First-principles data

With PBEsol, we obtain for SnS in No. 62 a Debye temperature from elastic constants of 247.7 K. Experiment gives SnS (Pnma) a Debye temperature of 270 K (orthorhombic, 80 K). With LDA, we obtain for ordered Zr0.5Ti0.5O2 in No. 119 ((001) biaxial strain, ε_∥ = -3%, ε_⊥ = 0) an elastic strain energy of 38.83 meV atom⁻¹ and a ⟨σ_∥⟩ (tension positive) of -17.28 GPa. Calculations on a 2D sheet of NbMoSe2Te2 (-1.5% equibiaxial in-plane strain) with WC yield a calculated energy band gap of 0.00 eV. With PBE+U, we obtain for FeMn2As2O9 in No. 108 a heat of formation of -1.68 eV atom⁻¹. With SevenNet-0 (machine-learned potential), we obtain for Ge3Si in R-3m (+3% biaxial strain in the (0001) plane) an elastic strain energy of 10.60 meV atom⁻¹ and a ⟨σ_∥⟩ (tension positive) of 2.428 GPa. Calculations on wurtzite ZnTe in P63mc (at 6 GPa) with LDA yield an atomic volume of 24.4 Å^3/atom. In experiments on ZnTe (P63mc) at ambient pressure, the volume is 27.59 Å³/atom (diffraction). With LDA (VWN), we obtain for PbRuO3 in No. 221 (P = 10 GPa) a total density of states (TDOS) at E_F of 0.723 states/eV per atom, a spin polarization ratio near the Fermi energy of 4.89 % and a largest local spin magnetic moment μ_spin of 0.549 μB. With r²SCAN, we obtain for ordered Cd0.6Hg0.4Te in No. 160 (P = 0.5 GPa) an atomic volume of 35.0 Å^3/atom. With r²SCAN, we obtain for NbFe in No. 65 (remark: not the ground state) a magnetic moment per atom of 0.93 Bohr magnetons per atom. Calculations on PtMg2 in Fm-3m with revPBE yield a heat of formation of -0.61 eV atom⁻¹. When PtMg2 (I4/mcm) is measured, the formation enthalpy is -195.6 kJ/mol (powder, 298 K, solution calorimetry in tin). With r²SCAN, we obtain for tetragonal ZrO2 (+3% shear, axes [001] and [100]) an effective mass of electrons of 0.85 m0. Calculations on MoReSe4 in No. 187 with r2SCAN+rVV10 yield a DOS near E_F (about ±0.2 eV) of 0.594 states/eV per atom. With PBE, we obtain for a 2D sheet of WS2 a vacuum work function of 5.68 eV. With r²SCAN, we obtain for TiTaNbC3 in No. 107 (uniaxial strain ∥ [110]: +0.5%) a mean transverse normal strain of -0.079 %. Calculations on K2Si2O5 in No. 88 with PBEsol yield a length of lattice vector a of 12.38 Å, a cell parameter along the c axis of 7.691 Å, a density ρ of 2.417 g cm⁻³, a mean nearest-neighbour distance of 1.825 Å, a minimum first-shell coordination distance d_min of K of 2.574 Å and a longest K bond length in the first coordination shell of 2.611 Å. In experiments on K2Si2O5 (orthorhombic), the density is 2.46 g/cm³. Calculations on ordered InP0.25Sb0.75 in No. 25 with PET-OMAD-S (machine-learned potential) yield a lowest zone-center optical phonon frequency (negative if imaginary) of 36.68 1/cm.